Task: estimate the GGA-PBEsol result for tetragonal BaCrNiAs2 (I-4m2, tetragonal).
Answer: transverse acoustic velocity vT in polycrystalline form 2.514 km s⁻¹ and elastic-constant Debye temperature TD 307.3 K

In experiments on Na2MgC2O6 (R-3), the volume is 10.54 Å³/atom (diffraction).
Q: What does PET-OMAD-S+D3(BJ) (machine-learned potential) give for rhombohedral Na2MgC2O6 (R-3, rhombohedral)?
A: The atomic volume is 10 Å³ per atom.